Simulation summary

Calculations on FeNi2 in P-6m2, #187 with EAM (force field) yield an atomic volume of 11.2 Å3/atom.
Calculations on Zn3Cd3S2Se2Te2 in Pc (2 + 2 superlattice) with DFT-PBE yield an atomic volume of 27.1 Å3/atom.
With DFT-PBE, we obtain for YTaGe2 in Pmc21 an atomic volume of 19.3 Å3/atom.
Calculations on ZrTaCP in P4/mmm, #123 with MACE-MPA-0 (machine-learned potential) yield an atomic volume of 14.5 Å3/atom.
Calculations on ordered Mg0.5Cd0.5GeAs2 in I-4, #82 ((1,1) superlattice) with DFT (r2SCAN) yield an atomic volume of 24.9 Å3/atom.
Calculations on Ti2PI in P-6m2, #187 with DFT-PBE yield an atomic volume of 18.9 Å3/atom.
Calculations on ordered In0.75Ga0.25Te0.5S0.5 in P3m1, #156 with PET-OMat-S+D3(BJ) (machine-learned potential) yield an atomic volume of 29.3 Å3/atom.
Calculations on hexagonal Na3P in P63/mmc with DFT-PBEsol yield an atomic volume of 23.0 Å3/atom. As measured, it has a volume of 23.32 Å³/atom (165 K, diffraction).